Sr2PtGeN [P21/m] by r2SCAN => lightness in the CIE L*a*b* color space 69, colour parameter a* -2, yellowness (b*) 15, chroma in the CIE L*a*b* colour space 15
orthorhombic Np$_2$OCl$_8$ [Immm, no. 71] by r²SCAN+rVV10 => m$_h$* (∥ a) 2.1 m_e
BaSr6Mg [Amm2] by r2SCAN => bulk modulus K 12 GPa
orthorhombic TaNbP [Pnma, no. 62] by r2SCAN => distance between the nearest tantalum and phosphorus atoms 2.49 Å, distance between the nearest niobium and phosphorus atoms 2.61 Å
hexagonal UAu$_2$ [P6/mmm, no. 191] by r2SCAN => density of states at the Fermi energy including spin-orbit interaction 0.45 per eV per atom
tetragonal PaNpN$_2$Se [I4mm, no. 107] by r2SCAN => site-projected magnetic moment of Pa 0.17 Bohr magnetons, site-projected magnetic moment of Np 3.16 Bohr magnetons, site-projected magnetic moment of N -0.06 Bohr magnetons
hexagonal Rh$_2$SbTe$_2$ [P6$_3$/mmc, no. 194], recoil-free γ-ray resonance absorption by antimony-121 by r²SCAN+rVV10 => Sb isomer shift relative to InSb 0.80 mm/s, Sb Mössbauer quadrupole coupling constant e²qQ -7.27 mm/s, principal EFG component V$_{zz}$ at the Sb site 16.6 ×10²¹ V/m², η of the EFG at Sb 0.00
LiIn2PuBr6 [R-3] by r²SCAN+rVV10 => conduction-band effective mass 18.00 m_e
tetragonal Fe$_5$Al$_4$ [I4/mmm, no. 139] by r2SCAN => mean Bader atomic volume of iron 15.0 Å^3, mean Bader atomic volume of aluminum 10.3 Å^3
monoclinic AcIO$_5$ [C2/c, no. 15] by r2SCAN => formation energy from the elements -1.56 eV atom⁻¹
Nd2O2(CO3) [Cmcm] by r2SCAN => hole effective mass along the c axis 1.2 m_e, hole effective mass along b 2.3 m_e, m$_h$* (∥ a) 3.0 m_e
tetragonal LaRu$_2$GeP [I4mm, no. 107] by r2SCAN => La 5d partial density of states at the Fermi level per eV per La atom 0.69, La 4f partial density of states at the Fermi level per eV per La atom 0.086, Ru 4d partial density of states at the Fermi level per eV per Ru atom 0.45, Ge 4s partial density of states at the Fermi level per eV per Ge atom 0.025, Ge 4p partial density of states at the Fermi level per eV per Ge atom 0.22, P 3p partial density of states at the Fermi level per eV per P atom 0.15
tetragonal MgTiZn$_6$ [P4/mmm, no. 123] by r2SCAN => average imaginary part of the interband relative permittivity (800–2500 nm) 38
Mg2GaSbO6 [R3] by r²SCAN+SOC => valence-band spin splitting 5 meV, conduction band spin-splitting energy 0.00 meV
orthorhombic ScZr$_2$NiCu$_2$Ga$_3$ [Amm2, no. 38] by r2SCAN => unscreened Drude plasma energy 2.90 eV, minimum unscreened ħω_p over polarizations 2.19 eV, ħω of the lowest plasmon 15.25 eV, fraction of incident sunlight absorbed by an opaque specimen 45 %, visible light transmission (VLT) through a 10 nm film 23 %, hyperbolic bandwidth 0.00 eV
CrFeB [Fmmm] by r2SCAN => rigidity modulus 162 GPa, E-modulus 392 GPa, lateral contraction ratio ν 0.21, calculated density 7.10 g/cm3, modulus of hydrostatic compression 225 GPa, A^U 0.22
CsCrP2Se2S5 [C2] by r²SCAN+rVV10 => total magnetic moment per atom 0.00 μB/atom
cubic VFe$_3$ [Fm-3m, no. 225] by r2SCAN => unscreened Drude plasma energy 5.43 eV, ħω of the lowest plasmon 15.31 eV, fraction of incident sunlight absorbed by an opaque specimen 42 %, visible light transmission (VLT) through a 10 nm film 16 %, average imaginary part of the interband relative permittivity (800–2500 nm) 27
Ni9Sn2Sb [P4/mmm], 119Sn Mössbauer spectrum by r2SCAN => isomeric shift of Sn referred to CaSnO$_3$ or SnO$_2$ 1.39 mm/s, electric quadrupole splitting at the tin nucleus 0.00 mm/s, principal EFG component V$_{zz}$ at the Sn site -0.049 ×10²¹ V/m², η of the EFG at Sn 0.00
Dy2O3 [P-3m1] by r2SCAN => volume 13.4 A^3/atom [measured: Dy2O3 (Ia-3): volume 15.01 Å³/atom (diffraction)]
rhombohedral ordered Rb$_{0.5}$Na$_{0.5}$HgBr$_3$ [R-3, no. 148] by r²SCAN+rVV10 => ab-plane effective electron mass 0.51 m_e, electron effective mass m$_e$* along the c direction 0.75 m_e
orthorhombic C$_{12}$H$_8$INO$_2$ [Fdd2, no. 43] by r²SCAN+rVV10 shifted to the HSE06 gap => zero-frequency electronic refractive index 2.00, high-frequency dielectric constant 3.98, 589 nm refractive index 2.19, long-wavelength refractive-index anisotropy 0.746, birefringence Δn at 589 nm 1.112, direct-transition absorption onset at α = 1 × 10⁴ cm⁻¹ 2.69 eV
W2Rh5Pt [Amm2] by r2SCAN => Drude plasma energy ħΩ_p 3.65 eV, v$_F$,rms 3.03 ×10⁵ m/s, ρλ 12.0 ×10⁻¹⁶ Ω m², lowest free-carrier plasma energy 3.55 eV, maximum plasma energy ħω_p 3.81 eV, resistivity–mean free path product along the best axis 10.6 ×10⁻¹⁶ Ω m²
monoclinic KPrSiS$_4$ [P2$_1$, no. 4] by r²SCAN+rVV10 => principal EFG component V$_{zz}$ at the K site 0.83 ×10²¹ V/m², η of the EFG at K 0.45, size of the K NMR quadrupolar coupling C$_Q$ 1.21 MHz, K NQR frequency ν$_{NQR}$ (highest line) 0.623 MHz, principal EFG component V$_{zz}$ at the Si site -1.21 ×10²¹ V/m², η of the EFG at Si 0.40